formula & space group & case & theory & remark & result & measured \\
\hline
HfTiSi4 & Amm2 & neutral Ti-on-Si antisite (site 4 of 4), 30-atom cell & DFT (r2SCAN) & - & electronic DOS in a window of about ±0.4 eV centered on the Fermi energy 0.345 states/eV per atom & - \\
LuOs$_{3}$B$_{2}$ & P6/mmm & - & LAK & - & electronic DOS in a window of about ±0.4 eV centered on the Fermi energy 0.545 states/eV per atom & - \\
GeSi$_{4}$C$_{4}$Sn & R3m & substitutional B impurity at the C site (BC) (site 3 of 4), doped with 8.33% boron & GFN1-xTB (tight binding) & - & electronic DOS in a window of about ±0.4 eV centered on the Fermi energy 0.052 states/eV per atom & - \\
GeIn$_{2}$Te$_{4}$ & - & neutral antisite Te on the In sublattice (TeIn) in a sheet, 28 atoms per supercell & DFT-PBEsol & - & electronic DOS in a window of about ±0.4 eV centered on the Fermi energy 0.277 states/eV per atom & - \\
Nb2MoN3 & P-6m2 & - & DFT (LDA) & - & electronic DOS in a window of about ±0.4 eV centered on the Fermi energy 0.313 states/eV per atom & - \\
MnNiP & Pnma & - & DFT (LDA) & - & electronic DOS in a window of about ±0.4 eV centered on the Fermi energy 0.627 states/eV per atom; spin polarization around the Fermi energy -46.71 %; largest on-site spin moment 2.127 μB & - \\
rutile OsO$_{2}$ & - & substitutional Ta impurity at the Os site (TaOs), 1/8 substitution & DFT-PBEsol & - & electronic DOS in a window of about ±0.4 eV centered on the Fermi energy 0.541 states/eV per atom & - \\
MoPdS$_6$Ti & No. 8 & As$_{S}$ defect (site 4 of 6), 1/18 substitution & r2SCAN+D3(BJ) & - & electronic DOS in a window of about ±0.4 eV centered on the Fermi energy 0.241 states/eV per atom & - \\
Zr$_{3}$PtS$_{4}$Te$_{4}$ & Pm & - & rVV10 & - & electronic DOS in a window of about ±0.4 eV centered on the Fermi energy 0.245 states/eV per atom & - \\
Zr4Al2CN & P-3m1 & - & DFT (r2SCAN) & - & electronic DOS in a window of about ±0.4 eV centered on the Fermi energy 0.351 states/eV per atom & - \\
AuMg$_{3}$ & P6$_{3}$/mmc & - & DFT-PBE & - & electronic DOS in a window of about ±0.4 eV centered on the Fermi energy 0.330 states/eV per atom & - \\
GeSb$_{2}$Te$_{4}$ & R-3m & - & DFT (r2SCAN) & - & electronic DOS in a window of about ±0.4 eV centered on the Fermi energy 0.420 states/eV per atom & - \\
HfTi3Si8 & C2 & - & DFT-PBE & - & electronic DOS in a window of about ±0.4 eV centered on the Fermi energy 0.274 states/eV per atom & - \\
Ge$_{3}$Si$_{2}$C & P3m1 & substitutional As impurity at the Ge site (AsGe) (next to 3 Ge and 1 Si), 1/12 substitution & DFT-PBEsol & - & electronic DOS in a window of about ±0.4 eV centered on the Fermi energy 0.146 states/eV per atom & - \\
Li$_{5}$TlIn & R3m & - & PBE+D3(BJ) & - & electronic DOS in a window of about ±0.4 eV centered on the Fermi energy 0.323 states/eV per atom & - \\
Co$_{3}$NiGe$_{2}$ & Pm & - & DFT (r2SCAN) & - & electronic DOS in a window of about ±0.4 eV centered on the Fermi energy 0.609 states/eV per atom; spin polarization around the Fermi energy -32.37 %; largest on-site spin moment 1.268 μB & - \\
RuRhAl$_{2}$ & P4/mmm & substitutional Mn impurity at the Ru site (MnRu), doped with 12.5% manganese & DFT-PBEsol & - & electronic DOS in a window of about ±0.4 eV centered on the Fermi energy 0.337 states/eV per atom; spin polarization around the Fermi energy -8.00 %; total spin magnetic moment of the cell 3.364 μB; largest on-site spin moment 2.826 μB & - \\
NaCl-type YAs & - & - & rSCAN & - & electronic DOS in a window of about ±0.4 eV centered on the Fermi energy 0.078 states/eV per atom & - \\
L1₀-ordered AgAu & - & - & r2SCAN+rVV10 & - & electronic DOS in a window of about ±0.4 eV centered on the Fermi energy 0.254 states/eV per atom; Drude plasma energy ħω_p averaged over directions 8.737 eV; unscreened plasma energy in the basal plane 8.878 eV; Drude plasma energy ħω_p along the c axis 8.449 eV; ⟨ρλ⟩ (orientational average) 9.071 10⁻¹⁶ Ω m²; ρ$_{0λ}$ within the basal plane 8.628 10⁻¹⁶ Ω m² & Au0.5Ag0.5 (alloy, Fm-3m): plasma energy = 9.02 eV (film, Drude term of a Drude plus two-critical-point model) \\
TiNbSi$_{4}$ & F222 & substitutional Zr impurity at the Ti site (ZrTi), doped with 25% zirconium & DFT-PBE & - & electronic DOS in a window of about ±0.4 eV centered on the Fermi energy 0.287 states/eV per atom & - \\
Mn2FeCoNi12 & I4/mmm & - & LDA (VWN) & - & electronic DOS in a window of about ±0.4 eV centered on the Fermi energy 1.135 states/eV per atom; spin polarization around the Fermi energy -27.76 %; largest on-site spin moment 3.022 μB & - \\
YCu$_{4}$Al$_{8}$ & Immm & neutral Cu monovacancy (VCu), 26 atoms per supercell & DFT-PBE & - & electronic DOS in a window of about ±0.4 eV centered on the Fermi energy 0.278 states/eV per atom & - \\
delta-MoN & P6$_{3}$mc & neutral interstitial O atom (O$_{i}$), 32 atoms per supercell & DFT-PBEsol & - & electronic DOS in a window of about ±0.4 eV centered on the Fermi energy 0.419 states/eV per atom & - \\
ZnSiAs2 & R3m & Ga substituting for Zn, 7.69% Ga & DFT (r2SCAN) & - & electronic DOS in a window of about ±0.4 eV centered on the Fermi energy 0.124 states/eV per atom & - \\
B20 AlPt & P2$_{1}$3 & neutral antisite Al on the Pt sublattice (AlPt), 32 atoms per supercell & DFT-PBEsol & - & electronic DOS in a window of about ±0.4 eV centered on the Fermi energy 0.175 states/eV per atom & - \\
CuBiOTe & P4/nmm & neutral O monovacancy (VO), 32 atoms per supercell & DFT-PBE & doubtful: the average over energy may be far from the value at the Fermi level itself, and can even change the other way & electronic DOS in a window of about ±0.4 eV centered on the Fermi energy 0.165 states/eV per atom & - \\
MoReS$_{2}$Te$_{2}$ & Imm2 & substitutional Bi impurity at the Te site (BiTe) (next to 2 Mo and 1 Re), doped with 12.5% bismuth & DFT-PBEsol & doubtful: the average over energy may be far from the value at the Fermi level itself, and can even change the other way & electronic DOS in a window of about ±0.4 eV centered on the Fermi energy 0.346 states/eV per atom & - \\
NbW & Cmmm & neutral Nb monovacancy (VNb), 32 atoms per supercell & DFT (r2SCAN) & - & electronic DOS in a window of about ±0.4 eV centered on the Fermi energy 0.694 states/eV per atom & - \\
Pd2Si & Fm-3m & - & DFT (r2SCAN) & doubtful: the average over energy may be far from the value at the Fermi level itself, and can even change the other way & electronic DOS in a window of about ±0.4 eV centered on the Fermi energy 0.436 states/eV per atom & - \\
SrSnP & P4/nmm & neutral Sr monovacancy (VSr), 24 atoms per supercell & DFT-PBEsol & doubtful: the average over energy may be far from the value at the Fermi level itself, and can even change the other way & electronic DOS in a window of about ±0.4 eV centered on the Fermi energy 0.312 states/eV per atom & - \\
MgCu4Sn & F-43m & neutral Sn vacancy, 24-atom cell & DFT-PBEsol & - & electronic DOS in a window of about ±0.4 eV centered on the Fermi energy 0.333 states/eV per atom & - \\
NbWS$_{4}$ & P-6m2 & substitutional Cl impurity at the S site (ClS) (next to 3 W), 1/16 substitution & optB88-vdW & - & electronic DOS in a window of about ±0.4 eV centered on the Fermi energy 0.394 states/eV per atom & - \\